Compound	Symmetry	Case	measured	Theory	Result
La2Cu2Ge2NH	P-4m2	-	-	DFT-r2SCAN	net magnetization 0.00 μ_B/atom
TiAl4C4	P-3m1	-	-	DFT-HSE06	calculated bandgap 0.00 eV
Sc5Ta6N12	R-3m	(0001)-oriented surface	-	DFT-PBEsol	surface energy γ 1.28 J/m2
D019 Fe3Sn	-	(21-30)-oriented surface	-	DFT-r2SCAN	surface energy γ 1.38 J/m2
Mg2Sn3O8	R-3m	-	-	DFT-r2SCAN	ΔHf -2.12 eV per atom
Li2MgCl4	Imma	(121)-oriented surface	-	r2SCAN+rVV10	surface energy γ 0.41 J/m2
scheelite-type LuAsO4	-	(112)-oriented surface	-	DFT-r2SCAN	surface energy γ 1.18 J/m2
Y7CdGa16	P6/mmm	(11-22) surface	-	DFT-r2SCAN	electron work function 3.94 eV
Ba2Ca2MgSi2N6	C2/c	-	-	DFT-r2SCAN	net magnetization 0.00 μ_B/atom
Hg3O(AsO4)	P2_1/c	-	-	DFT-r2SCAN	ΔHf -0.80 eV per atom
Pd2InAl	P4/mmm	-	-	DFT-r2SCAN	ρ_calc 9.30 g/cm^3; cohesive energy of the solid 4.28 eV per atom; electronic DOS g(EF) 0.305 per eV per atom
LiSr3AlAs2Se2	P2/m	-	-	r2SCAN+rVV10	volume per atom 26.0 Å³ per atom
Ni2Cu7Be8Pb	P4/nmm	-	-	DFT-PBEsol	net magnetization 0.00 μ_B/atom
AgMgBeAlTe4	I-4	-	-	DFT-HSE06	p-type Fermi surface complexity factor calculated with the HSE06 hybrid functional 1.1; HSE06 hole effective mass along the lightest direction 0.59 m₀; maximum effective mass of holes over all directions with the HSE06 hybrid functional 0.64 m₀; minimum vertical separation between the two highest valence bands near the VBM (HSE06) 0.01 eV; assured p-type complexity factor at the HSE06 level 1.1; assured m*_DOS,h (HSE06) 0.66 m₀
Cu3Be2Ga3Te8	P-4	H in an interstitial position	-	the study of a defect (r2SCAN+rVV10, against HSE06's band edges)	ΔHf of the defect at EF = E_VBM + Eg/2 in its most favorable growth limit 1.70 eV
Mg2Zn16P6Se9	C222	-	-	r2SCAN+rVV10	ΔHf -0.60 eV per atom
Pt2MoP7F24	R3m	(11-20)-oriented surface	-	r2SCAN+rVV10	surface energy γ 0.11 J/m2
GaAlSe3	Pnma	-	-	DFT-HSE06	calculated minimum direct energy gap 2.82 eV
Li3ScCl6	P63/mcm	-	-	r2SCAN+rVV10	ρ_calc 2.29 g/cm^3; energy above the convex hull of competing phases 21 meV per atom; cohesive energy of the solid 3.95 eV per atom
PbGe3O8	P-3m1	-	-	r2SCAN+rVV10	volume per atom 10.7 Å³ per atom
Na2AcNiAl21O35	P-1	-	-	DFT-r2SCAN	ρ_calc 3.94 g/cm^3; energy above the convex hull of competing phases 33 meV per atom; cohesive energy of the solid 6.25 eV per atom
ScSbO4	Pnc2	-	-	evGW0 from r2SCAN	minimum vertical QP gap in eigenvalue-only self-consistent GW with fixed W (evGW0) 5.21 eV
LiSr4AgAs2Te2	Pmmn	(021)-oriented surface	-	r2SCAN+rVV10	IP 3.55 eV
Li3TlCd6In2Te4Se8	P-4	-	-	r2SCAN+rVV10	net magnetization 0.00 μ_B/atom
CaAg2SnO4	C2/c	-	-	r2SCAN+rVV10	ΔHf -1.65 eV per atom
Hg2Mo3I8	P-1	-	-	r2SCAN+rVV10	K0 11 GPa
Cs3BS3	R-3c	-	Cs3BS3 (P21/c): volume 33.02 Å³/atom (diffraction)	r2SCAN0	volume per atom 37.1 Å³ per atom
CuMnVO4	Cmcm	(010) surface, on: cation	-	DFT-r2SCAN	E_ads(CO) on a metal or metalloid ion -0.77 eV; E_ads(H2O) on a metal or metalloid ion -0.87 eV; adsorption energy difference (CO minus H2O) at a metal or metalloid cation site 0.11 eV
Sr2MgIn3	Fmmm	-	-	r2SCAN+rVV10	ρ_calc 5.07 g/cm^3; energy above the convex hull of competing phases 36 meV per atom; cohesive energy of the solid 2.76 eV per atom; electronic DOS g(EF) 0.32 per eV per atom
Cs15Ca16VI16Br32	Cm	-	-	r2SCAN0	volume per atom 39.3 Å³ per atom
KCdAs	P4/nmm	-	-	DFT-r2SCAN	volume per atom 27.6 Å³ per atom
Sc11Ni8Bi11	C2	-	-	DFT-HSE06	calculated bandgap 0.00 eV